Calculated properties

Q: What does AM05 give for Ga substituting for In (site 2 of 4) in In7As4Sb3 (P1) (1 in 14)?
A: The calculated occupied-unoccupied gap is 0.069 eV.

Task: estimate the LDA result for the (11-20) ordered Cd0.5Mg0.5S surface (P3m1, trigonal) (d_slab = 6.1 Å).
Answer: calculated bandgap 2.47 eV

Task: estimate the PET-OMat-S (machine-learned potential) result for MoSeTe (P63mc) (remark: doubtful: it includes the strain energy of another functional's geometry).
Answer: formation enthalpy -0.45 eV per atom

Q: What does GGA-PBE give for the (001) surface of MnFeO2 (I41/amd) (4.5 Å film)?
A: The mean NN distance is 2.146 Å, the slab thickness d between the centres of the outermost atoms is 2.486 Å and the smallest interatomic separation is 2.127 Å.

Task: estimate the GGA-PBE result for a zinc dopant on a copper site (6-fold site) in cubic LuCu5 (substitution level 1/20).
Answer: density of electronic states g(E) within roughly 0.4 eV on either side of the Fermi level 0.478 states/eV per atom

Q: What does GGA-PBE give for the (110) surface of NiCuAl (I4mm) (12.3 Å film)?
A: The work function φ is 4.75 eV.

Task: estimate the LDA result for ordered Si0.875Ge0.125 (P-43m, cubic).
Answer: volume per atom 19.8 Å^3/atom

As measured, ZrO2 (monoclinic, P21/c) has a mean surface energy of 1.9 J/m² (surface enthalpy, derived from calorimetric data).
Q: What does GGA-PBE give for the (100) polar orthorhombic ZrO2 surface (d_slab = 7.9 Å) (remark: doubtful: it includes the strain energy of another functional's geometry)?
A: The specific surface energy is 1.28 J/m2.

Q: What does RPBE give for the (100) ThCr2Si2-type LaPd2As2 surface (d_slab = 10.6 Å) (remark: doubtful: it includes the strain energy of another functional's geometry)?
A: The specific surface energy is 0.78 J/m2.

Task: estimate the PET-OMAD-S (machine-learned potential) result for the (010) ordered In0.5Ga0.25Al0.25As surface (Cm, monoclinic) (d_slab = 8.4 Å).
Answer: specific surface energy 0.59 J/m2

Task: estimate the GGA-PBEsol result for face-centered cubic Au (remark: doubtful).
Answer: density of electronic states g(E) within roughly 0.4 eV on either side of the Fermi level 0.263 states/eV per atom

Q: What does GGA-PBE give for a neutral vacant silicon site in sinoite (Si2N2O) (pure-element reservoirs, 30-atom supercell) (remark: doubtful: it includes the strain energy of another functional's geometry)?
A: The ΔE_f is 12.05 eV.

Q: What does HSE06@PBE give for the (100) ordered Sn0.5Si0.5O2 surface (P-42_1m, tetragonal) (d_slab = 8.9 Å)?
A: The ionization energy is 8.99 eV.

Task: estimate the r²SCAN result for a bismuth dopant on a molybdenum site in LiMoC2 (R-3m, rhombohedral) (substitution level 1/7) (remark: doubtful).
Answer: substitution energy 6.85 eV

Task: estimate the PBE+D3 result for the (11-20) ordered In0.5Al0.5P0.5As0.5 surface (P3m1, trigonal) (d_slab = 8.1 Å).
Answer: electron affinity χ 3.91 eV

Task: estimate the HSE result for a (111) film of La3In (about 9 Å thick, with Sn for the outermost In) (remark: doubtful: this k-mesh is coarse for a metal).
Answer: work function φ 2.91 eV

Q: What does GGA-PBE give for a boron dopant on a carbon site (next to 6 Nb) in HfNbAlC (P-3m1, trigonal) (substitution level 1/8)?
A: The substitution energy is 0.37 eV.

When bulk InSe (rhombohedral, R3m) is measured, the smallest direct gap is 1.35 eV.
Task: estimate the LAK result for a two-dimensional structure of monoclinic InSe (C2/m, monoclinic) (2-layer stack).
Answer: calculated direct gap E_g,dir 2.324 eV

Q: What does GGA-PBE give for a carbon dopant on a nitrogen site (next to 4 Ta and 2 W) in TaWN2 (Pmc2_1, orthorhombic) (12.5% C substitution)?
A: The a-axis lattice constant is 2.880 Å, the lattice constant b is 5.853 Å, the c-axis length is 5.069 Å, the average bond length at the dopant site (6 nearest neighbors) is 2.220 Å and the volume change per atom is 0.313 %.

Experimentally, MgGeO3 (C2/c) has a volume of 10.88 Å³/atom (293 K, diffraction).
Q: What does MACE-MPA-0 (machine-learned potential) give for clinoenstatite-type MgGeO3?
A: The volume per atom is 11.3 Å^3/atom.

Q: What does LAK give for a neutral vacant magnesium site in chalcopyrite MgSiAs2 (pure-element reservoirs, 32-atom supercell) (remark: doubtful: it includes the strain energy of another functional's geometry)?
A: The ΔE_f is 3.40 eV.

Q: What does GGA-PBE give for a silver dopant on a nickel site in YNi2Si2 (I4/mmm, tetragonal) (substitution level 1/10)?
A: The density of electronic states g(E) within roughly 0.4 eV on either side of the Fermi level is 0.564 states/eV per atom.

Q: What does GGA-PBE give for a neutral vacant lithium site (6-fold site) in Li4AgF5 (C2/m, monoclinic) (30-atom supercell)?
A: The net μ_spin per cell is 1 Bohr magnetons and the maximum spin magnetic moment on a single atom is 0.200 Bohr magnetons.

Q: What does GGA-PBEsol give for the (11-20) AlWRu surface (P3m1, trigonal) (d_slab = 4.2 Å)?
A: The work function φ is 4.11 eV.